DFT results

In the lab, Pb1 S2 Sn1 (Pnma) shows an optical gap of 1.05 eV. Calculations on Pb1 S2 Sn1 [Fd-3m, #227] with GGA-PBE yield a calculated bandgap energy of 0.0 eV.

Experimentally, Al0.5Ga1.5O3 (alloy, monoclinic beta, C2/m) has a band gap of 5.15 eV (film, XPS energy loss onset). With DFT-LDA, we obtain for Ga3AlO6 [Cm] (-3% biaxial strain in the (001) plane) a calculated minimum direct band gap of 3.034 eV.

Calculations on Al2 As3 Ga1 [P3m1, #156] (+0.5% (0001) biaxial strain) with SevenNet-0 (machine-learned potential) yield a volume of 24 A^3/atom.

With GLLB-SC, we obtain for Mo2 Se1 Te3 [P3m1, #156] (+2.4% (0001) biaxial strain) a calculated minimum direct band gap of 0.742 eV.

Calculations on Sb2Te2S [R3m] with PET-OMat-S (machine-learned potential) (remark: doubtful: it includes the strain energy of another functional's geometry) yield an E_f of -0.1 eV atom⁻¹.

Calculations on Al1 Fe1 Mn1 Pt1 [F-43m, #216] with revPBE yield a net spin moment of 1.0 μ_B/atom.

Experimentally, SrO (Fm-3m) has a band gap of 6.0 eV (NaCl type, approximate). With GW (G₀W₀@PBE), we obtain for rock-salt strontium monoxide [Fm-3m, #225] a calculated bandgap energy of 4.9 eV.

Calculations on α2-Ti3Ga (under uniaxial strain of -0.75% in the [11-20] direction) with r²SCAN (remark: without LO-TO splitting) yield a highest-frequency Γ mode without LO–TO splitting of 298 1/cm.

With GGA-PBEsol, we obtain for Co1 Cs2 Se2 [Ibam, #72] (-0.8% (100) biaxial strain) (remark: not the ground state; doubtful) an E_strain of 1.289 meV atom⁻¹.

With GGA-PBEsol, we obtain for Ge3 Si7 [Imm2, #44] (-0.8% (001) biaxial strain) (remark: doubtful: the gap is so narrow that the bands may be inverted) an electron band mass of 0.26 m_e.

Calculations on Sn1 Ta2 Zn1 [Pmmm, #47] with GGA-PBE yield an E_f of 0.2 eV atom⁻¹.

Measurements on Co1 Ta2 (I4/mcm) find a volume of 15.49 Å³/atom (diffraction). With SevenNet-0 (machine-learned potential), we obtain for Co1 Ta2 [Fm-3m, #225] a volume of 17 A^3/atom.

Calculations on As1 Ga6 Sb5 [Cm, #8] with r²SCAN yield a volume of 28 A^3/atom.

With GGA-PBE, we obtain for cubic perovskite barium zirconium oxide (under uniaxial strain of +2.4% in the [001] direction) an E_strain of 6.255 meV atom⁻¹ and a longitudinal stress in uniaxial tension (+) or compression (−) of 5.481 GPa.

Calculations on Sn2GeSiO8 [C2] with GGA-PBEsol yield a shortest O–neighbor distance in the first coordination shell of 1.639 Å and a first-shell O bond distance (max.) of 1.967 Å.

With PBE+U, we obtain for Eu2 In8 Pd1 [P4/mmm, #123] an a-axis length of 4.776 Å and a lattice constant c of 12.57 Å.